With HISS, we obtain for orthorhombic CoPt2Fe3Mn2 (space group No. 25) (remark: doubtful: the cell isn't fully relaxed) a magnetic moment per atom of 2.66 Bohr magnetons per atom. With DFT-r2SCAN, we obtain for orthorhombic SnCdTlKSe4 (space group No. 23) a conduction-band effective mass of 0.49 m_0. Calculations on K2PtF6 (space group P-3m1) with SCAN (remark: doubtful) yield a hole effective mass (harmonic mean over directions) of 4.420 m_0. With DFT-r2SCAN, we obtain for monoclinic Sn5PbSe6 (space group No. 12) a V/N of 27.6 Å³/atom. With PBEsol+SOC, we obtain for orthorhombic TaLi2O3 (space group No. 71) a DOS within ~0.2 eV of EF of 0.193 states/eV per atom. Calculations on orthorhombic AuCsO (space group No. 63) with DFT-HSE06 yield a D_calc of 5.989 g/cc, an average distance from each atom to its closest neighbor of 2.328 Å, a cell length a of 5.698 Å, a lattice parameter b of 11.00 Å, a unit cell dimension c of 6.118 Å and an O-site bond length averaged over the 2 nearest neighbours of 2.011 Å. In experiments on AuCsO (tetragonal, KAgO type, I-4), the density is 7.26 g/cm³ (directly measured density). Calculations on tetragonal ZnCu2Ca2O2S2 (space group No. 139) (under biaxial strain of +3% in the (100) plane) with DFT-PBEsol yield a calculated direct band gap of 0.917 eV. Calculations on orthorhombic SnHf3Si (space group No. 65) with DFT (LDA) (remark: doubtful: it includes the strain energy of another functional's geometry) yield an enthalpy of formation of -0.60 eV/atom. With DFT-HSE06, we obtain for La3AgO6 (space group P2/m) (on the lattice of La3CuO6) a calculated band gap of 2.50 eV. With HSEsol, we obtain for trigonal Ge3Cl4Br2 (space group No. 164) a calculated band gap of 3.16 eV. Calculations on a freestanding sheet of CdBr2 (cadmium bromide) (uniaxial strain of +1% in the sheet plane, transverse to the shortest primitive vector) with DFT (LDA) yield a strain-induced change in total energy of 0.399 meV atom⁻¹ and a 2D uniaxial stress σ (positive in tension) of 0.282 N/m. Calculations on orthorhombic Fe2Sr2O5 (space group No. 57) (-0.8% [010] uniaxial strain) with DFT-PBEsol yield a calculated band gap of 0.00 eV. In the lab, Fe2Sr2O5 (Ima2) shows a band gap of 2.0 eV (film, optical transmission edge).